First-principles data

Compound & Symmetry & Case & Functional & Remark & Result & experiment \\
\hline
MnP-type FeAs & - & - & revPBE & - & largest spin moment on one atom 1.188 μB & ordered moment 0.51 μB (MnP type, for Fe, double-helix order) \\
EuAuIn & Pnma, no. 62 & - & PBE+U & - & largest spin moment on one atom 6.750 μB & - \\
double perovskite Ba$_2$LiOsO$_6$ & - & - & PBEsol & doubtful: the smearing may have much effect on the result & largest spin moment on one atom 0.000 μB & - \\
CuSn3O4 & - & sheet, +6% uniaxial strain in its plane, at right angles to a shortest lattice vector & PBEsol & doubtful & largest spin moment on one atom 0.326 μB & - \\
CrPCl & P3m1 & - & rev-vdW-DF2 & - & largest spin moment on one atom 2.346 μB & - \\
Re2Se4Cl5 & P1 & - & HSE06@PBE & - & largest spin moment on one atom 0.752 μB & - \\
H$_{12}$CuSnN$_2$O$_6$ & P-1, no. 2 & (100) biaxial strain, ε = -1.5% & rev-vdW-DF2 & - & largest spin moment on one atom 0.579 μB; energy relative to the unstrained cell 1.406 meV/atom; mean in-plane stress, positive in tension -1.495 GPa & - \\
ScBi2FeO6 & R3 & +1% biaxial strain in the (0001) plane & PBE & - & largest spin moment on one atom 3.923 μB; hole mass (harmonic mean over directions) 3.325 m_e; energy relative to the unstrained cell 2.238 meV/atom; mean in-plane stress, positive in tension 2.615 GPa & - \\
Ni$_2$Tc$_2$O$_7$ & I4$_1$/amd, no. 141 & - & r²SCAN & - & largest spin moment on one atom 1.680 μB & - \\
TiVNi2Al & P42/mnm & - & PBE & - & largest spin moment on one atom 0.000 μB & - \\
Gd$_2$O$_3$ & P-3m1, no. 164 & lattice parameters set to La$_2$O$_3$ values & PBE & - & largest spin moment on one atom 6.778 μB & - \\
AuRuV2O7 & C2 & - & r²SCAN & - & largest spin moment on one atom 0.833 μB & - \\
VNb$_3$S$_4$Se$_4$ & P-3m1, no. 164 & (0001) biaxial strain, ε = -2% & PBE+D3(BJ) & doubtful & largest spin moment on one atom 0.501 μB & - \\
Fe$_3$NiO$_4$ & Pmmm, no. 47 & (001) in-plane biaxial strain of +2%, no out-of-plane cell relaxation & LDA & - & largest spin moment on one atom 3.663 μB & - \\
MnZrO3 & R-3 & +1.6% uniaxial strain along [1-100], other dimensions held & PBEsol & - & largest spin moment on one atom 4.394 μB; energy relative to the unstrained cell 2.263 meV/atom; uniaxial stress, positive in tension 4.210 GPa & - \\
perovskite KNiF$_3$ & - & - & r²SCAN & - & largest spin moment on one atom 1.714 μB & ordered moment 2.2 μB (perovskite, for Ni) \\
Cs$_3$Cd$_2$CoF$_9$ & Amm2, no. 38 & - & r²SCAN & - & largest spin moment on one atom 2.770 μB & - \\
CsNiCl$_3$ & P6$_3$/mmc, no. 194 & uniaxial strain ∥ [0001]: +1.2% & r2SCANh & - & largest spin moment on one atom 1.638 μB & unstrained CsNiCl3 (P63/mmc): ordered moment 1.04 μB (for Ni, neutron scattering) \\
Re$_2$O$_4$Cl$_5$ & P1, no. 1 & (001) in-plane biaxial strain of +1.5%, no out-of-plane cell relaxation & r2SCAN+rVV10 & - & largest spin moment on one atom 0.783 μB; energy relative to the unstrained cell 0.263 meV/atom; mean in-plane stress, positive in tension 0.364 GPa & - \\
Sr$_2$NiMoO$_6$ & I4/m, no. 87 & uniaxial strain ∥ [100]: +1% & r²SCAN & - & largest spin moment on one atom 1.672 μB & unstrained Sr2NiMoO6 (I4/m): ordered moment 1.92 μB (for Ni, 2 K, neutron powder diffraction) \\
Zr$_2$VWSe$_8$ & - & sheet & LDA & not the ground state; doubtful & largest spin moment on one atom 1.015 μB & - \\
RbMnSb & P4/nmm, no. 129 & - & TASK & - & largest spin moment on one atom 4.258 μB & ordered moment 4.22 μB (for Mn, at 9.9 K, by neutron diffraction) \\
CdMnTe$_2$ & Cm, no. 8 & uniaxial strain ∥ [010]: +3.6% & PBE & - & largest spin moment on one atom 4.034 μB & - \\
LaFeO$_3$ & R3m, no. 160 & - & PBE & - & largest spin moment on one atom 3.617 μB & LaFeO3 (Pnma): ordered moment 4.6 μB (for Fe) \\